First-principles data

* Ba2TiSiO6 (Fm-3m): DFT-r2SCAN (remark: doubtful) directionally averaged hole effective mass (harmonic mean) 1.166 m_0
* Pb2HfRuO6 (P4/mmm): DFT-r2SCAN D(E) averaged from about 0.2 eV below to about 0.2 eV above EF 0.241 states/eV per atom, near-EF spin polarization -91.22 %
* Mg2Pt (P6222): DFT-PBEsol V/N 18.6 Å^3/atom
* ZrGeO4 (P2/c): DFT-PBEsol V/N 12.3 Å^3/atom [experiment: ZrGeO4 (I41/a): volume = 10.41 Å³/atom (diffraction)]
* tetrataenite (NiFe), +3% biaxial strain in the (110) plane, other dimensions held: PET-OMat-S (machine-learned potential) E(ε) − E(0) 22.57 meV per atom, half-trace of the in-plane stress tensor (compression negative) 10.16 GPa
* chalcopyrite ZnSnSb2: DFT-HSE06 computed min. direct gap 0.586 eV [experiment: band gap = 0.4 eV]
* brookite TiO2 (Pbca), -2% uniaxial strain along [001]: DFT (LDA) electron band mass 1.64 m_0 [experiment: unstrained TiO2 (anatase, I41/amd): electron mass = 1 m_e (smallest effective mass, slightly oxygen-deficient)]
* Ag3ClBr2 (P-3m1): DFT-r2SCAN (remark: doubtful) directionally averaged hole effective mass (harmonic mean) 0.612 m_0
* Al4PAs2Sb (R3m): r²SCAN+D4 electron band mass 0.33 m_0
* Hf3SiO8 (C2/m): DFT-PBEsol computed min. direct gap 2.733 eV
* Hf3ZrN4 (C2/m): TPSS D(E) averaged from about 0.2 eV below to about 0.2 eV above EF 0.309 states/eV per atom
* SiGe (Pmma): PET-OMAD-S (machine-learned potential) E_form 0.01 eV atom⁻¹
* LiSbSe2 (Cm): PET-MAD-S 1.6 (machine-learned potential) E_form -0.71 eV atom⁻¹
* EuZn2As2 (P-3m1): DFT-PBE calculated density 6.516 g cm⁻³, average nearest-neighbor distance 2.661 angstrom, lattice parameter a 4.252 angstrom, unit-cell edge length c 7.039 angstrom, average distance from the Eu site to its 6 nearest neighbors 3.076 angstrom [experiment: a = 4.209, c = 7.175 Å (trigonal layered, single crystal, single-crystal X-ray diffraction)]
* LuGaAl2O6 (R3): RPBE electron band mass 0.36 m_0
* Nb3Ge (Pm-3m): DFT-r2SCAN V/N 17.3 Å^3/atom [experiment: Nb3Ge (Pm-3n): volume = 17.25 Å³/atom (diffraction)]
* BiFeO3 (R3c): PBE+U (remark: not the ground state) max. atomic spin moment ms 4.453 μB [experiment: ordered moment = 3.75 μB (R3c, for Fe)]
* PbCo2CO (Fmmm): DFT-PBEsol net magnetization 0.02 μB per atom
* Co7PtPd6 (P4/mmm): DFT-PBE D(E) averaged from about 0.4 eV below to about 0.4 eV above EF 1.182 states/eV per atom, near-EF spin polarization -72.17 %, max. atomic spin moment ms 1.906 μB
* AgBiO2 (R-3m): DFT-PBEsol second-order elastic constant C33 202.0 GPa, second-order elastic constant C44 6.68 GPa, isotropic Poisson ratio (VRH) 0.416
* TiGeO4 (F-43m), at 3 GPa: WC computed VBM–CBM gap 4.59 eV
* Sn3SiO8 (Cmmm), Pmmm order with 50% unlike pairs: rSCAN (remark: doubtful: it includes the strain energy of another functional's geometry) E_form -2.05 eV atom⁻¹
* YAlO3 (R-3c), +2.25% biaxial strain in the (0001) plane, other dimensions held: SevenNet-0+D3(BJ) (machine-learned potential) (remark: without LO-TO splitting) highest optical phonon frequency at Γ 707 cm-1
* Ga4Se3Te3 (Pm): DFT-r2SCAN (remark: doubtful: the gap is so narrow that the bands may be inverted) electron band mass 0.25 m_0